Simulation summary

CoPt2Cu in Pmmm, no. 47 / PBE / net magnetization: 0.65 μB/atom
CuPt-ordered In0.5Al0.5P in R3m, no. 160 / GFN1-xTB (tight binding) / volume: 23.8 Å³/atom
HfZrO4 in Pban / MS2 / electron band mass: 0.86 m0
InGeSbTe4 in I-4m2, no. 119 / PBEsol / density of electronic states g(E) within roughly 0.2 eV on either side of the Fermi level: 0.389 states/eV per atom
ReMo3SSe7 in P3m1, no. 156 / GFN1-xTB (tight binding) (remark: doubtful: it relaxed to a cell whose proportions differ from the given one's by over 8%) / volume: 19.6 Å³/atom
germania in Fm-3m, no. 225 / PBEsol (remark: doubtful) / density of electronic states g(E) within roughly 0.2 eV on either side of the Fermi level: 0.026 states/eV per atom / total energy with respect to the P3221 structure: 577.7 meV atom⁻¹
Ga4PbSi in R3m, +1% uniaxial strain along [0001] / PBEsol / volume: 20.8 Å³/atom
SbVSe2Te2 in P2/m, no. 10, biaxially strained by +2% in the (100) plane, cell otherwise fixed / PBEsol (remark: doubtful) / strain energy: 7.554 meV atom⁻¹
elemental silver in Fm-3m, no. 225 / AM05 / volume: 16.7 Å³/atom; vs measured: volume = 17.06 Å³/atom (diffraction)
ordered CuS0.5Se0.5 in P-6m2, no. 187 / PBE / density of electronic states g(E) within roughly 0.2 eV on either side of the Fermi level: 0.722 states/eV per atom / average Fermi velocity: 4.388 10⁵ m/s
platinum dibismuthide in P-3m1, no. 164, P-3m1 starting geometry / PET-MAD-S 1.6 (machine-learned potential) / formation energy: -0.21 eV atom⁻¹
PbBi6Se10 in R-3m, no. 166 / PET-OMat-S+D3(BJ) (machine-learned potential) / volume: 28.3 Å³/atom
ordered Zr0.5Ti0.5N in R-3m, no. 166, uniaxial [11-20] strain of -3.6% / PBE / density of electronic states g(E) within roughly 0.2 eV on either side of the Fermi level: 0.392 states/eV per atom / strain energy: 17.20 meV atom⁻¹ / stress along the uniaxial loading direction (positive for tension): -14.11 GPa
NaMnH3 in Pm-3m, no. 221, (111) plane strained biaxially by +1.5% / SevenNet-0 (machine-learned potential) (remark: not the ground state) / strain energy: 1.160 meV atom⁻¹ / average in-plane normal stress (+ tensile, − compressive): 1.344 GPa
LiV2O4 in Fd-3m, started as Imma / MACE-MPA-0 (machine-learned potential) / volume: 11.0 Å³/atom; vs measured: volume = 10.00 Å³/atom (295 K, diffraction)
Cd2OSe in R-3m, no. 166 / PBEsol / volume: 17.4 Å³/atom